Calculated properties

ScB12 (space group Fm-3m), at 1.5 GPa; WC; mean atomic volume: 7.6 Å³ per atom; vs observed: ScB12 (Fm-3m) at ambient pressure: volume 7.80 Å³/atom (diffraction)
LuGa₂Al₂ intermetallic (space group #139), (001) in-plane biaxial strain of -1%; r2SCAN-L; E(ε) − E(0): 1.495 meV/atom; average in-plane normal stress (+ tensile, − compressive): -1.530 GPa
Ti₂GaC MAX phase, -2.4% [0001] uniaxial strain; r²SCAN; mean atomic volume: 13.4 Å³ per atom
YCu₂GeP (space group #107); r²SCAN; formation energy from the elements: -0.62 eV per atom
ordered Cs₀.₅Rb₀.₅BrI₂ (space group #166); HSE06; computed bandgap energy: 2.56 eV
sodium magnesium titanium sulfide (Na₂MgTiS₄) (space group #121); HSE06; mean atomic volume: 21.1 Å³ per atom
CoCu₂Al₂ intermetallic (space group #139); EAM (force field); lowest optical-branch frequency at the BZ center (negative for an imaginary mode): 113.5 cm^-1
Au5NiBi (space group P4/mmm); HISS; computed bandgap energy: 0.00 eV
Co₂NiIr₂Al₅ intermetallic (space group #1), atomic ordering with P1 symmetry; r2SCAN+rVV10 (remark: doubtful: a missing or small moment may come from starting with too little spin, or none); electronic density of states near the Fermi level (within about 0.4 eV): 0.387 states/eV per atom
lutetium silver sulfide (LuAgS₂) (space group #109), 6 GPa; PBEsol+D3(BJ) (remark: doubtful: the result may owe much to the strain of another method's geometry); electron effective mass m*: 0.25 m₀
BaLa2Se3 (space group P-3m1); PBEsol+SOC; electronic density of states near the Fermi level (within about 0.2 eV): 0.443 states/eV per atom
Pt₃Rh₃Al₂ intermetallic (space group #47); HSE06 (remark: doubtful: it includes the strain energy of another functional's geometry); formation energy from the elements: -0.75 eV per atom
C₁₀H₁₄O₄Ni (space group #2); r2SCAN+rVV10; density: 1.711 g cm⁻³; average nearest-neighbor distance: 1.168 Å; lattice parameter a: 4.933 Å; b: 7.078 Å; unit-cell edge length c: 7.886 Å; mean Ni-site bond distance (CN = 4): 1.838 Å
cesium gold arsenide (Cs₅AuAs₂) (space group #166); MACE-MPA-0 (machine-learned potential); bulk modulus B_0: 16 GPa
MnP-type PdSi (space group Pnma), at 1.5 GPa; PBEsol; electronic density of states near the Fermi level (within about 0.2 eV): 0.237 states/eV per atom
BaMg₂Si₂O₇ (space group #15), (001) in-plane biaxial strain of +3%; PBEsol; lowest optical-branch frequency at the BZ center (negative for an imaginary mode): 45.98 cm^-1
MgIn2Se2Te2 (space group C2), -1.2% biaxial strain in the (001) plane; DD-r2SCANH; computed bandgap energy: 2.25 eV
lead manganese molybdenum oxide (Pb₂MnMoO₆) (space group #87); HSE06 (remark: doubtful); maximum local spin moment: 3.666 μB
Co₂Pt₂Cu₃ intermetallic (space group #12), (001) plane strained biaxially by +1.5%, remaining dimensions unchanged; PBEsol; magnetic moment: 0.56 Bohr magnetons per atom
ZrMo₂ intermetallic (space group #227), in the unit cell of ZrCo₂; MACE-MPA-0 (machine-learned potential); Hill shear modulus: 104.3 GPa; E_VRH: 289.4 GPa; C11: 531.3 GPa; C12: 375.0 GPa; C44: 126.6 GPa; ν (Hill average): 0.387; vs observed: unstrained ZrMo2 (C15 Laves, Fd-3m): shear modulus 66.1 GPa (polycrystal, sample with 5% Mo, corrected for porosity, ultrasonic pulse-echo)
SmB₅C (space group #99); SCAN+rVV10; magnetic moment: 0.85 Bohr magnetons per atom
vanadium fluoride (VF₃) (space group #12); LDA; formation energy from the elements: -2.91 eV per atom; vs observed: VF3 (R-3c): formation enthalpy -1297 kJ/mol (298.15 K)
Hf2NbSb (space group P4/mmm); PBEsol+DMFT; maximum long-time d-shell magnetic moment in the paramagnetic phase: 0.092 μB; largest instantaneous d-shell magnetic moment: 1.699 μB; quasiparticle mass enhancement: 1.049
NbW2S5Te (space group Cm); r2SCAN+D3(BJ); formation energy from the elements: -0.92 eV per atom
copper rhodium bromide (Cu₂RhBr₆) (space group #148); r2SCAN+D3(BJ) (remark: without LO-TO splitting); highest phonon wavenumber at q = 0 (without LO–TO splitting): 254 cm^-1
barium vanadium nickel phosphide (BaVNiP₂) (space group #119), (001) in-plane biaxial strain of +2%; PBEsol; lattice parameter a: 3.939 Å; unit-cell edge length c: 12.26 Å; density: 5.392 g cm⁻³; average nearest-neighbor distance: 2.515 Å; distance from barium to the closest atom in its first coordination shell: 3.353 Å; maximum first-shell Ba–neighbour separation r_max: 3.939 Å
LuSiO (space group R-3m), +2.25% shear strain between [11-20] and [1-100]; r²SCAN; direction-averaged hole mass m_h (harmonic mean): 0.614 m₀; E(ε) − E(0): 1.816 meV/atom; stress in shear: 1.596 GPa
GeI₃ (space group #148), 4 GPa; HSE06+D3; dilatation ΔV/V: -26.82 %
barium tin titanium oxide (Ba₂SnTiO₆) (space group #225), -3% [110] uniaxial strain; rigid-ion Morse (force field); E(ε) − E(0): 9.435 meV/atom; σ_uniaxial (tensile > 0): -7.676 GPa
Ca2BiInS5 (space group Cmc21); PET-OMat-S (machine-learned potential) (remark: without LO-TO splitting); highest phonon wavenumber at q = 0 (without LO–TO splitting): 355 cm^-1
GeHfO3 (space group Pm-3m), at 12 GPa; TASK (remark: doubtful); direction-averaged hole mass m_h (harmonic mean): 1.522 m₀
scandium zinc aluminum oxide (ScZn₃AlO₆) (space group #160), (11-20) in-plane biaxial strain of -0.75%; PBEsol; E(ε) − E(0): 1.248 meV/atom; average in-plane normal stress (+ tensile, − compressive): -1.954 GPa